First-principles data

crystal, symmetry, system, method, remark, cell volume per atom [Å^3/atom], expt.
monoclinic HfMoO5, Pm, -, PET-OMAD-S+D3(BJ) (machine-learned potential), -, 13.2, -
ZnSnO2, P4mm, -, PBE+D3(BJ), -, 16.7, -
trigonal WSiC2, P3m1, -, DFT-PBEsol, -, 11.5, -
orthorhombic potassium niobate, -, +2% isotropic strain within the (100) plane, DFT-PBEsol, -, 13.2, unstrained KNbO3 (Amm2): volume 12.94 Å³/atom (diffraction)
Ca2SSe, P-6m2, -, DFT (LDA), -, 28.3, -
WReSeTe3, P3m1, -, rev-vdW-DF2, -, 24.4, -
monoclinic ordered Hf0.5Zr0.5Si0.5Ge0.5, Pm, -2% isotropic strain within the (001) plane, PET-MAD-S 1.6 (machine-learned potential), -, 17.5, -
orthorhombic Zn (zinc), Fmmm, -, DFT-r2SCAN, -, 14.8, Zn (P63/mmc): volume 15.21 Å³/atom (diffraction)
hexagonal BiSbTe4, P-6m2, -, PET-MAD-S 1.6 (machine-learned potential), -, 32.8, -
anti-K2NiF4-type Ba4Sb2O, -, -, RPBE, -, 37.9, volume 33.55 Å³/atom (diffraction)
tetragonal Pb2CuZnO4, P4/mmm, -, DFT-r2SCAN, -, 15.8, -
orthorhombic Pb3SnSe4, Cmmm, -, DFT-PBE, -, 29.5, -
trigonal LaAlO3 (lanthanum aluminate), P3m1, -, MACE-MPA-0 (machine-learned potential), -, 13.8, LaAlO3 (Pm-3m): volume 11.11 Å³/atom (diffraction)
clinoenstatite-type magnesium metagermanate, -, -, PET-MAD-S 1.6 (machine-learned potential), -, 10.9, "volume 10.88 Å³/atom (293 K, diffraction)"
hexagonal RbCrSe2O6, P63mc, -, PBE+U, -, 16.9, -
cubic AgAl3, Pm-3m, -, PET-MAD-S 1.6 (machine-learned potential), -, 16.1, -
YFe2Si2, I4/mmm, -, PET-MAD-S 1.6 (machine-learned potential), -, 14.7, -
cubic zirconium carbide, -, -, DFT-PBE, -, 13.0, "volume 12.98 Å³/atom (298 K, diffraction)"
hexagonal B4N3P, P-6m2, -, SevenNet-l3i5+D3(BJ) (machine-learned potential), doubtful: it relaxed to a cell whose proportions differ from the given one's by over 8%, 9.3, -
rhombohedral ScCu3Se3, R-3, at a pressure of 5 GPa, PET-OMat-S+D3(BJ) (machine-learned potential), -, 16.7, -
CoNi2Si6, Immm, -, DFT-PBEsol, -, 12.7, -
hexagonal BaSe (barium selenide), P63/mmc, "pressure: 0.5 GPa, input structure: P63/mmc", PET-OMat-S (machine-learned potential), -, 36.4, BaSe (Fm-3m) at ambient pressure: volume 35.94 Å³/atom (diffraction)
orthorhombic YScTa2Ga4As4, C222, +2% axial strain in the [100] direction, DFT-PBEsol, -, 17.4, -
Na4Mg2SeS3, Fmm2, +4.5% uniaxial strain along [010], DFT (LDA), -, 25.0, -
Sr2ZnSn3O9, P4/mmm, at 4.5 GPa, PET-OMAD-S (machine-learned potential), -, 12.8, -
rhombohedral Ba2HgIn2O6, R-3m, -, MACE-MPA-0 (machine-learned potential), -, 20.1, -
orthorhombic Fe2Co3Pt3, Pmmm, -, DFT-PBE, -, 13.1, -
Pt2PdNiGe4, Pm, at 1.5 GPa, PET-OMat-S (machine-learned potential), -, 15.9, -
Cd3ZnS4, Cmmm, -, PET-OMat-S (machine-learned potential), -, 20.3, -
tetragonal diplatinum silicide, -, +1.2% isotropic strain within the (110) plane, MACE-MPA-0 (machine-learned potential), doubtful, 15.8, unstrained Pt2Si (I4/mmm): volume 15.49 Å³/atom (diffraction)
rhombohedral CoNiSi4, R-3m, -, MACE-MPA-0 (machine-learned potential), -, 13.2, -
trigonal ordered MoSe1.5Te0.5, P3m1, +0.8% isotropic strain within the (0001) plane, PET-MAD-S 1.6+D3(BJ) (machine-learned potential), -, 22.1, -